DFT results

Crystal, Symmetry, System, measured, Functional, Remark, Result
tetragonal ordered MgZr0.5Ti0.5O3, P4/mmm, -, -, rigid-ion Morse (force field), -, atomic volume 12.7 Å3/atom
tetragonal tungsten trioxide (WO3), P-42_1m, -, "WO3 (P21/c): smallest direct gap 3.5 eV (direct optical gap, photoelectrochemical)", r2SCAN meta-GGA, -, calculated smallest direct gap 1.528 eV
cubic barium zirconate, Pm-3m, "uniaxial ε_[001] = +2.25%, ε⊥ = 0", -, DFT (PBEsol), -, average electron effective mass 0.49 mₑ
trigonal GeSi5, P3m1, (0001) in-plane biaxial strain of -2%, -, DFT (PBE), -, atomic volume 20.3 Å3/atom
cubic ordered Mg0.25Zn0.75O, P-43m, -, -, vdW-DF2, doubtful: it includes the strain energy of another functional's geometry, E_f -2.11 eV/atom
molybdenum disulfide (MoS2), -, "2D sheet, +1% in-plane uniaxial strain perpendicular to the shortest lattice vector", -, WC, -, calculated VBM–CBM gap 1.57 eV
trigonal ordered Si0.5Ge0.25Sn0.25, P3m1, uniaxial [11-20] strain of +0.75%, -, r2SCAN meta-GGA, -, atomic volume 24.4 Å3/atom
LiNi2Si, P63/mmc, -, -, SevenNet-l3i5 (machine-learned potential), -, atomic volume 12.2 Å3/atom
monoclinic ordered Sn0.125Si0.875C, Pm, +6.75% [010]/[001] shear strain, -, DFT (PBEsol), -, average electron effective mass 0.35 mₑ
hexagonal Na3Li3NiO4, P6_3mc, -, -, PBE+U, -, atomic volume 11.9 Å3/atom
rhombohedral Ta3WVC5, R3m, -, -, r2SCAN meta-GGA, doubtful: it includes the strain energy of another functional's geometry, E_f -0.49 eV/atom
T′-Nd2CuO4, I4/mmm, +3.6% shear strain between [100] and [001], "unstrained Nd2CuO4 (I4/mmm): ordered moment 1.3 μB (for Nd, 0.4 K, neutron diffraction)", DFT (PBE), -, N(E) within ~0.2 eV of EF 1.404 states/eV per atom; degree of spin polarisation around EF 94.15 %; max. atomic spin moment ms 2.739 μ_B; E(ε) − E(0) 1.610 meV per atom; shear stress component 1.109 GPa